Computed values

[PET-MAD-S 1.6 (machine-learned potential)] tetragonal Cu2CdSnTe4 (space group I-42m), uniaxial [100] strain of +1.5%: volume = 30.4 Å³ per atom
[r2SCAN] cubic KTaF6 (space group Fm-3m): density = 2.943 g/cm³, mean distance to the nearest neighbour = 1.999 Å, lattice constant a = 9.102 Å, mean distance from the K site to its 6 nearest neighbours = 2.644 Å
[HSE06] rhombohedral LiBrF6 (space group R-3m) (remark: doubtful: two programs disagree under PBEsol): density = 2.385 g/cm³, lattice constant a = 9.387 Å, mean distance from the Li site to its 12 nearest neighbours = 2.854 Å
[vdW-DF3-opt1] rock-salt SnTe (space group Fm-3m), -0.75% uniaxial strain along [001]: volume = 31.4 Å³ per atom [experimental value: unstrained SnTe (Fm-3m): volume = 31.11 Å³/atom (diffraction)]